Calculated properties

AuGaTe2 [P1], under biaxial strain of +1% in the (001) plane, other dimensions fixed
functional: DFT (LDA)
calculated smallest direct gap: 0.719 eV

Th2NAsO [P3m1], +1.5% (0001) biaxial strain
functional: PBE0
calculated smallest direct gap: 2.541 eV

MgTe [F-43m], +0.8% biaxial strain in the (001) plane
functional: mBJ
calculated smallest direct gap: 3.421 eV
experiment: unstrained MgTe (F-43m): band gap = 3.6 eV

SrCa2N2 [P-3m1]
functional: DFT-HSE06
calculated smallest direct gap: 2.944 eV

Sc3BiSeTe5 [Cm], under biaxial strain of +2% in the (100) plane, other dimensions fixed
functional: rVV10
calculated smallest direct gap: 0.703 eV

tetragonal silicon disulfide [I-42d], -0.8% (110) biaxial strain
functional: DFT-PBEsol
calculated smallest direct gap: 2.960 eV

HfSnGe2O8 [Imm2]
functional: DFT-HSE06
calculated smallest direct gap: 3.475 eV

Ag2Ga2S3Te [C2], +1.5% (010) biaxial strain
functional: DFT-HSE06
calculated smallest direct gap: 1.877 eV
energy relative to the unstrained cell: 2.088 meV/atom
mean in-plane stress, positive in tension: 0.929 GPa

LiAgSe [Cmme], using the LiAgS cell parameters
functional: DSH
calculated smallest direct gap: 3.677 eV

ordered Zn0.25Cd0.75Te [I-42m]
functional: HISS+SOC
calculated smallest direct gap: 1.657 eV

RbNaS [P4/nmm], -1% strain applied along the [001] axis
functional: HSE06@PBE
calculated smallest direct gap: 3.564 eV

NbRhGe [F-43m]
functional: DFT-HSE06
calculated smallest direct gap: 1.732 eV

MgZn2Se3 [Cmc21], using the MgZn2S3 cell parameters
functional: DFT-PBEsol
calculated smallest direct gap: 2.400 eV

Cd3ZnSeTe3 [R3m]
functional: DFT-PBEsol
calculated smallest direct gap: 0.380 eV

RbTlPb2Cl6 [R3]
functional: DFT-HSE06
calculated smallest direct gap: 3.701 eV

BiAlO3 [Cm]
functional: DFT-r2SCAN
calculated smallest direct gap: 3.184 eV

cubic double perovskite strontium aluminum niobate, +1% (111) biaxial strain
functional: DFT-HSE06
calculated smallest direct gap: 4.517 eV
energy relative to the unstrained cell: 2.690 meV/atom
mean in-plane stress, positive in tension: 3.919 GPa

Ba2HfS4 [I4/mmm]
functional: DFT-HSE06
calculated smallest direct gap: 1.780 eV

magnesium selenide [P42/mnm], under biaxial strain of +1.6% in the (100) plane, other dimensions fixed
functional: M06
calculated smallest direct gap: 4.238 eV
experiment: unstrained MgSe (zinc blende, F-43m): band gap = 4.05 eV (300 K)

CSe [P213]
functional: DFT-HSE06
calculated smallest direct gap: 2.539 eV

tetragonal barium peroxide [I4/mmm], -0.75% strain applied along the [001] axis
functional: r2SCAN+D3(BJ)-ATM
calculated smallest direct gap: 2.675 eV

silver aluminium telluride [I-42d]
functional: DFT (LDA)
calculated smallest direct gap: 0.950 eV
experiment: band gap = 2.3 eV

Ba2CN2BrI [Cm], at 1.5 GPa
functional: PBE0
calculated smallest direct gap: 5.826 eV

MgV2S6 [C2/m]
functional: DFT-HSE06
calculated smallest direct gap: 1.580 eV